Simulation summary

SrCa2Ga4O9 in R32 was studied in r²SCAN, where its volume equals 11.7 Å^3/atom. In experiments on C28H22O2S4 (P21/c) at ambient pressure, the volume is 10.96 Å³/atom (173 K, diffraction). Within r²SCAN+D3(BJ), C$_{28}$H$_{22}$O$_2$S$_4$ in P2$_1$/c (2 GPa) is found to have a volume of 9.4 Å^3/atom. D019 MoCo$_3$ (+1% (0001) biaxial strain) was studied in DFT-LDA, where its magnetic moment equals 0.02 μB per atom. MnRu5Si4 in P4/mmm was studied in r²SCAN+rVV10 (remark: not the ground state; doubtful), where its spin polarization near the Fermi level equals 55.20 %. Within HSE, Y2Pt4MgGa in P-3m1 is found to have a DOS within ~0.2 eV of E$_F$ of 0.354 states/eV per atom. Within r²SCAN+D3(BJ), FeTeCl$_7$ in P1 is found to have a distance from Cl to its farthest first-shell neighbor of 2.332 angstrom. D022 NbAl$_3$ was studied in PBEsol+DMFT, where its largest lasting magnetic moment of any d shell in the paramagnetic regime equals 0.026 μB, its largest instantaneous d-electron local moment equals 1.700 μB and its quasiparticle mass renormalization equals 1.087. Within DFT-LDA, an atomically thin sheet of ordered As$_2$S$_{1.5}$Te$_{1.5}$ (remark: doubtful) is found to have an electron effective mass of 0.23 m_0. ScIn$_2$Se$_4$ in Imma (in the ScIn$_2$S$_4$ lattice) was studied in r²SCAN, where its mean NN distance equals 2.555 angstrom and its ⟨d$_{NN}$⟩ (Se site, 4-fold coordination) equals 2.618 angstrom. Cd2As2O7 in P-1 (on the lattice of Mg2As2O7) was studied in r²SCAN, where its calculated energy gap equals 2.54 eV. Within HISS, Sr$_2$AlNbO$_6$ in Fm-3m (remark: doubtful) is found to have a directionally averaged hole effective mass (harmonic mean) of 1.087 m_0. Al$_8$N$_4$AsP$_3$ in Cm was studied in HSE, where its lattice parameter a equals 11.07 angstrom, its lattice parameter b equals 6.864 angstrom, its cell parameter along the c axis equals 8.317 angstrom, its ρ equals 3.094 g/cm3, its mean NN distance equals 2.018 angstrom and its β angle of the conventional unit cell equals 131.7 °. Fe$_7$Co$_2$ in P-3m1 (+1.5% (0001) biaxial strain) was studied in optPBE-vdW, where its magnetic moment equals 2.35 μB per atom. Within r²SCAN, an atomically thin sheet of CdSnSeTe (+1% in-plane biaxial strain) (remark: doubtful) is found to have an ionization potential (IP) of 5.07 eV. Within SevenNet-0 (machine-learned potential), Rh$_4$CoAl$_5$ in P4/mmm is found to have a wavenumber of the lowest-lying optical phonon at the Brillouin zone centre (negative if imaginary) of 58.60 cm⁻¹. Pd$_2$ZrPb$_3$ in Fmm2 was studied in r²SCAN, where its E$_{form}$ equals -0.23 eV atom⁻¹.